Computed values

At the GGA-PBEsol level, Co2Ni2Pt [C2/m] shows a shortest distance between two atoms of 2.436 Å. At the vdW-DF2 level, a film with its surfaces parallel to the (100) planes of InPd2Y2 (about 8 Å thick, with Pt for the outermost Pd) shows a calculated band gap of 0.00 eV. According to HSE12, a film with its surfaces parallel to the (111) planes of H2Ta (about 10 Å thick, with O for the outermost H) (remark: doubtful: the average over energy may be far from the value at the Fermi level itself, and can even change the other way) has a density of states within about 0.2 eV of the Fermi level of 0.366 states/eV per atom. According to r²SCAN, the (100) face of Co2Ga5La [Immm] (9.9 Å film) has a work function of 4.31 eV. According to HSE03, Zr substituting for V (next to 4 Al, 1 Mn and 9 V) in V4MnAl [P4/mmm] (1 in 16) has a density of states within about 0.4 eV of the Fermi level of 0.764 states/eV per atom. According to r²SCAN, Cu2SnSiF12 [P-1] has a largest spin moment on one atom of 0.822 μB and an energy of mixing from CuSiF6 and CuSnF6 in the P-1 structure of 10.35 meV/atom. At the r²SCAN level, the (110) face of Al7Ti3 [C2/m] (11.2 Å film) shows a mean distance to the nearest neighbour of 2.693 Å, a distance between the film's outermost nuclei of 10.37 Å and a shortest distance between two atoms of 2.598 Å. Measurements on AgCuO2 (R-3m) find a volume of 12.39 Å³/atom (diffraction). At the N12 level, AgCuO2 [I4122] shows a volume of 12.5 Å³/atom. Experiment gives Ag2Mo3O16Te3 (C2) b = 11.296 Å (293 K, X-ray diffraction, on the paper's own axes). According to r²SCAN, Ag2Mo3O16Te3 [C2] has a lattice constant a of 10.34 Å, a lattice constant b of 11.28 Å and a lattice constant c of 7.423 Å. According to PBEsol+DMFT, the (110) face of CrIrTi2 [Fm-3m] (8.6 Å film) has a largest lasting moment of a d shell in the paramagnet of 3.762 μB and a largest instantaneous moment of a d shell of 3.957 μB. At the r²SCAN level, the (0001) surface of Ag5Al2 [R-3m] (15.8 Å film) shows a calculated band gap of 0.00 eV. According to r²SCAN, Nb2S5Te3V2 [Pm] has a net moment of 0.31 μB/atom. At the GGA-PBEsol level, the (110) face of Al2GeMgO6 [C2/c] (12.5 Å film) shows a calculated band gap of 1.98 eV. At the MGGAC level, the (010) face of CoNb5 [Cmmm] (13.3 Å film) shows a calculated band gap of 0.00 eV. According to GGA-PBEsol, a neutral vacant germanium site in Ba5BiGe2 [I4/mcm] (32-atom cell) has a density of states within about 0.4 eV of the Fermi level of 0.680 states/eV per atom. According to r²SCAN, a substitutional tellurium impurity at the sulfur site (site 1 of 2) in S3Sc4Si [I4/mmm] (1 in 12) has a substitution energy of 2.29 eV. According to GGA-PBEsol, the (110) face of Fe4RhTi5 [P4/mmm] (8.3 Å film) has a mean distance to the nearest neighbour of 2.447 Å, a distance between the film's outermost nuclei of 6.461 Å and a shortest distance between two atoms of 2.308 Å. At the DSH+SOC level, a substitutional tellurium impurity at the sulfur site (site 3 of 3) in Ag2GeS3SeSr [P1] (1 in 12) shows a calculated widest gap near the Fermi level of 1.710 eV and a calculated gap between filled and empty levels of 1.710 eV. At the HSE level, the (100) surface of LuCoO3 perovskite [Pnma] (10.8 Å film) shows a calculated smallest direct gap of 2.787 eV. According to GGA-PBEsol, a neutral Zr-on-Pd antisite (site 2 of 5) in ZrPd14In [P4/mmm] (32-atom cell, from the pure elements) has a defect formation energy of -3.26 eV. According to optPBE-vdW, a sheet of NbF4 [I4/mmm] (1 layer) (remark: doubtful: the average over energy may be far from the value at the Fermi level itself, and can even change the other way) has a density of states within about 0.2 eV of the Fermi level of 0.390 states/eV per atom. According to vdW-DF3-opt2, Ge2Ta [P3212] has a density of states within about 0.4 eV of the Fermi level of 0.322 states/eV per atom. At the rMS-RPBEl level, a film with its surfaces parallel to the (101) planes of Au2Ca2La (about 8 Å thick (on the ordered crystal's own axes), with Ba for the outermost Ca) shows a work function of 2.31 eV. At the MS1 level, the (010) face of AlNaSe2 [C2/c] (13.2 Å film) (remark: doubtful: it includes the strain energy of another functional's geometry) shows a surface energy of 0.12 J/m2.